DFT results

Within r2SCAN+D3(BJ), the tin copper oxide Sn$_{5}$CuO$_{6}$ (space group #6) is found to have a V/N of 17 Å^3/atom.

Measurements on unstrained O3PbTi (P4mm) find a volume of 12.62 Å³/atom (298 K, diffraction). tetragonal perovskite O$_{3}$PbTi ((001)-plane biaxial strain: -1%) was studied in DFT-PBE, where its V/N equals 14 Å^3/atom.

NaTl-type CdLi (space group #227) was studied in PET-MAD-S 1.6 (machine-learned potential), where its bulk modulus B equals 41 GPa.

Within DFT-r2SCAN, CoAuSn8 (space group C222) (on the lattice of PdAuSn8) is found to have a D(E) averaged from about 0.2 eV below to about 0.2 eV above E$_{F}$ of 0.387 states/eV per atom.

the cadmium zinc gallium oxide CdZnGa$_{4}$O$_{8}$ (space group #216) was studied in SevenNet-l3i5 (machine-learned potential), where its longitudinal wave velocity of the polycrystalline aggregate equals 6.282 km/s, its isotropic aggregate V$_{S}$ equals 3.069 km/s and its Debye temperature from elastic wave velocities equals 455.9 K.

the ruthenium cobalt silicide RuCoSi$_{4}$ (space group #166) (at p = 2.5 GPa) was studied in DFT-PBEsol, where its D(E) averaged from about 0.2 eV below to about 0.2 eV above E$_{F}$ equals 0.352 states/eV per atom.

Al$_{4}$AsP$_{2}$Sb (space group #25) ([100] axis strained uniaxially by +1.5%) was studied in DFT-PBE, where its unit-cell edge length a equals 4.116 Å, its lattice constant b equals 8.120 Å, its c equals 5.693 Å, its crystal density equals 3.199 g/cm3, its mean nearest-neighbour distance equals 2.458 Å and its distance from aluminum to the closest atom in its first coordination shell equals 2.425 Å.

ordered InTe$_{0.6}$S$_{0.4}$ (space group #139) was studied in PET-OMAD-S (machine-learned potential), where its V/N equals 26 Å^3/atom.

BiAlO2Te (space group I4mm) was studied in DFT-PBE, where its calculated band-gap energy equals 0.0 eV.

SnPbSi (space group P3m1) was studied in DFT-PBE, where its formation energy equals 0.3 eV/atom.

Within GFN1-xTB (tight binding), ordered Ge$_{0.25}$Si$_{0.75}$ (space group #160) is found to have a V/N of 23 Å^3/atom.

Within SevenNet-l3i5 (machine-learned potential), GeMg$_{2}$N$_{4}$Si (space group #7) ([001] axis strained uniaxially by +0.75%) is found to have an energy relative to the unstrained structure of 0.432 meV/atom and a uniaxial stress (+ tensile, − compressive) of 1.608 GPa.

As$_{2}$O$_{9}$PbSb$_{2}$ (space group #139) (at p = 5 GPa) was studied in DFT-PBE (remark: doubtful), where its D(E) averaged from about 0.4 eV below to about 0.4 eV above E$_{F}$ equals 0.075 states/eV per atom.

Measurements on Bi (R-3m) find a volume of 35.38 Å³/atom (diffraction). Within WC, simple cubic Bi is found to have a V/N of 33 Å^3/atom.

In experiments on unstrained Cr2Se3 (R-3), the volume is 19.49 Å³/atom (diffraction). Within SevenNet-0 (machine-learned potential), the chromium selenide Cr$_{2}$Se$_{3}$ (space group #148) ([0001] axis strained uniaxially by +0.75%) is found to have a V/N of 21 Å^3/atom.

When unstrained CaMg2Bi2 (P-3m1) is measured, the volume is 29.76 Å³/atom (diffraction). the Ca-Mg-Bi compound CaMg$_{2}$Bi$_{2}$ (space group #164) ((0001)-plane biaxial strain: +0.5%) was studied in PBE+D3(BJ), where its V/N equals 30 Å^3/atom.

the potassium niobium oxide KNbO$_{3}$ (space group #221) ((001)-plane biaxial strain: +0.75%) was studied in PET-OMAD-S (machine-learned potential), where its energy relative to the unstrained structure equals 1.922 meV/atom and its mean in-plane stress (negative in compression) equals 3.164 GPa.

In the lab, CoSi (P213) shows a bulk modulus of 207 GPa. Within DFT-r2SCAN, B20 CoSi (space group P213) is found to have a bulk modulus B of 248 GPa.

Within EAM (force field), the Fe-Co-Pt-Ni compound FeCoPtNi (space group #47) ((001)-plane biaxial strain: -0.8%) is found to have an energy relative to the unstrained structure of 0.615 meV/atom and a mean in-plane stress (negative in compression) of -1.085 GPa.

ordered Zn$_{0.8}$Cd$_{0.2}$S (space group #119) was studied in SevenNet-0 (machine-learned potential) (remark: without LO-TO splitting), where its maximum zone-center phonon frequency (no LO-TO splitting) equals 289 cm-1.

Within GFN1-xTB (tight binding), a two-dimensional (2D) nanosheet of platinum zirconium titanium sulfide PtZrTiS$_{6}$ (in-plane ε$_{xx}$ = ε$_{yy}$ = +0.75%) is found to have a hole conductivity effective mass (directional harmonic mean) of 0.700 m_0, an energy relative to the unstrained structure of 0.819 meV/atom and an average in-plane stress (tensile positive) of 0.475 N/m.

Within WC, the lanthanum nickel oxide La$_{2}$NiO$_{4}$ (space group #69) is found to have a total magnetic moment per atom of 0.0 Bohr magnetons per atom.

the indium gallium aluminum oxide InGa$_{2}$AlO$_{6}$ (space group #146) was studied in revPBE+D3(BJ), where its V/N equals 10 Å^3/atom.

CrKO$_{7}$P$_{2}$ (space group #5) was studied in DFT-PBEsol, where its crystal density equals 2.679 g/cm3, its mean nearest-neighbour distance equals 1.681 Å, its unit-cell edge length a equals 7.041 Å, its lattice constant b equals 8.234 Å, its c equals 5.699 Å and its cell angle beta (conventional cell) equals 96.13 degrees.

Within DFT-r2SCAN, Heusler Co$_{2}$MnTi (remark: doubtful) is found to have a C12 of 121.1 GPa, a C44 of 121.9 GPa, a largest local magnetic moment (spin contribution) of 3.347 μ_B, an isotropic Poisson ratio (VRH) of 0.257, a longitudinal wave velocity of the polycrystalline aggregate of 6.364 km/s and an isotropic aggregate V$_{S}$ of 3.641 km/s.

Within DFT-PBEsol, a two-dimensional (2D) nanosheet of Ga$_{2}$Li$_{2}$S$_{3}$Te (lattice fixed to that of In$_{2}$Ga$_{2}$S$_{3}$Te) (remark: doubtful) is found to have a work function Φ of 4.6 eV.

the sodium aluminum phosphide Na$_{3}$AlP$_{2}$ (space group #15) (-4.5% biaxial strain parallel to (001), zero out-of-plane strain) was studied in GLLB-SC (remark: doubtful), where its hole conductivity effective mass (directional harmonic mean) equals 1.627 m_0.

A two-dimensional (2D) nanosheet of indium selenide InSe was studied in DFT-HSE06, where its electron affinity (EA) equals 3.9 eV.

CuCdSb (space group F-43m) was studied in DFT-PBEsol, where its V/N equals 20 Å^3/atom.

As measured, LiBiF6 (R-3) has a = 5.181, c = 13.99 Å (powder XRD). Within DFT-PBEsol, the lithium bismuth fluoride LiBiF$_{6}$ (space group #148) (remark: doubtful) is found to have a unit-cell edge length a of 5.187 Å.

Within PET-MAD-S 1.6 (machine-learned potential), the indium gallium aluminum antimonide InGa$_{2}$Al$_{3}$Sb$_{6}$ (space group #157) is found to have a formation energy of -0.2 eV/atom.

Experiment gives unstrained PbSe (rocksalt, Fm-3m) a band gap of 0.18 eV (82 K, optical absorption). clausthalite (PbSe) ((110)-plane biaxial strain: +1.6%) was studied in GW (G0W0 from PBE), where its calculated band-gap energy equals 0.5 eV.